First-principles data

In3AlP2As2 (space group Cmm2) | HSE | theoretical lowest direct band-gap energy E_dir: 1.424 eV
SnGe3S2Se2 (space group R3m) | HSE | theoretical lowest direct band-gap energy E_dir: 0.649 eV
BaZnTiSe4 (space group P4/nbm) | DD-r²SCANH | theoretical lowest direct band-gap energy E_dir: 3.529 eV
tetradymite (Bi2Te2S) (space group R-3m), -2% [11-20] uniaxial strain | HSE | theoretical lowest direct band-gap energy E_dir: 0.808 eV; vs experiment: unstrained Bi2Te2S (R-3m): band gap = 0.22 eV (polycrystal, from the Seebeck coefficient against temperature)
AlBN2 (space group P-4m2) | r²SCAN | theoretical lowest direct band-gap energy E_dir: 3.625 eV
CsRb2LiF4 (space group Imm2) | GGA-PBEsol | theoretical lowest direct band-gap energy E_dir: 5.175 eV
Cu2GeS3 (space group Cmc2_1) | DD-RSH-CAM | theoretical lowest direct band-gap energy E_dir: 1.839 eV; vs experiment: Cu2GeS3 (Cc): band gap = 1.59 eV (exciton photoluminescence)
GaAl2N3 (space group Immm), +1.5% equibiaxial strain in (010) | PBEsol+D3 | theoretical lowest direct band-gap energy E_dir: 2.502 eV; vs experiment: GaAl2N3 (alloy, P63mc): band gap = 4.87 eV (film, optical transmittance and reflectance)
TlCdRhCl6 (space group P312) | GGA-PBEsol | theoretical lowest direct band-gap energy E_dir: 1.716 eV
VBiO5 (space group C2/c), +1.5% equibiaxial strain in (001) | HSE | theoretical lowest direct band-gap energy E_dir: 2.278 eV
WN2 (space group P-6m2), -2.4% biaxial strain in the (10-10) plane | HSE | theoretical lowest direct band-gap energy E_dir: 2.107 eV
Cs2BaCl2Br2 (space group I4/mmm), in the Cs2PbCl2Br2 lattice | GGA-PBEsol | theoretical lowest direct band-gap energy E_dir: 4.429 eV
InGa3Sb4 (space group P-4m2) | HSE | theoretical lowest direct band-gap energy E_dir: 0.534 eV; vs experiment: Ga0.75In0.25Sb (alloy, F-43m): band gap = 0.5 eV (polycrystal, 300 K, electrical and optical)
InAl2P2Sb (space group Cm) | TPSSh | theoretical lowest direct band-gap energy E_dir: 1.677 eV
SiC (space group P-6m2), +1% uniaxial strain along [11-20] | rev-vdW-DF2 | theoretical lowest direct band-gap energy E_dir: 1.788 eV; vs experiment: unstrained SiC (3C, F-43m): smallest direct gap = 6.0 eV (298 K)
CsRbH2Cl4 (space group I422) | r²SCAN | theoretical lowest direct band-gap energy E_dir: 6.084 eV
AlTe (space group R-3m), +0.75% equibiaxial strain in (0001) | evGW0@r²SCAN | theoretical lowest direct band-gap energy E_dir: 2.540 eV
HfS2 (space group C2/m) | r²SCAN+D3(BJ) | theoretical lowest direct band-gap energy E_dir: 1.450 eV
FrYTe2 (space group P63/mmc) | HSE | theoretical lowest direct band-gap energy E_dir: 2.498 eV | directional harmonic mean hole mass ⟨1/m_h*⟩⁻¹: 0.441 m₀
Ga3AlBP5 (space group R3m) | HSE | theoretical lowest direct band-gap energy E_dir: 1.614 eV
In3AlP2Sb2 (space group Pmm2) | r²SCAN+SOC | theoretical lowest direct band-gap energy E_dir: 0.380 eV
In3AlSbP3 (space group Pmm2) | HSE | theoretical lowest direct band-gap energy E_dir: 1.202 eV
TlYTe2 (space group R3m), on the lattice of TlBiTe2 | HSE | theoretical lowest direct band-gap energy E_dir: 2.299 eV
Cu2B2S3Se (space group C2), -2% equibiaxial strain in (001) | HSE | theoretical lowest direct band-gap energy E_dir: 2.508 eV
MgZnO2 (space group R3m), +1% equibiaxial strain in (0001) | WC | theoretical lowest direct band-gap energy E_dir: 1.598 eV; vs experiment: MgZnO2 (alloy, P63mc): band gap = 4.5 eV (film)
Mg2Sn2Se3Te (space group Cm), -1% equibiaxial strain in (100) | HSE | theoretical lowest direct band-gap energy E_dir: 1.088 eV
BaO3 (space group Aea2), at 7.5 GPa | PBE0+SOC | theoretical lowest direct band-gap energy E_dir: 5.794 eV
CdAsO2Cl (space group P2_1/m), in the CdSbO2Cl lattice | HSE | theoretical lowest direct band-gap energy E_dir: 3.479 eV
Al2B3N5 (space group R3m), at 10 GPa | GW (G0W0@PBEsol) | theoretical lowest direct band-gap energy E_dir: 5.115 eV
K4BeP2 (space group R-3m) | evGW0@r²SCAN | theoretical lowest direct band-gap energy E_dir: 2.685 eV
Sb2S2Se (space group R-3m), at 2 GPa | r²SCANh | theoretical lowest direct band-gap energy E_dir: 0.874 eV; vs experiment: Sb2S2Se (alloy, Pnma): band gap = 1.42 eV (film, optical transmission)
LaGeTaO6 (space group P-31c) | evGW@r²SCAN | theoretical lowest direct band-gap energy E_dir: 6.499 eV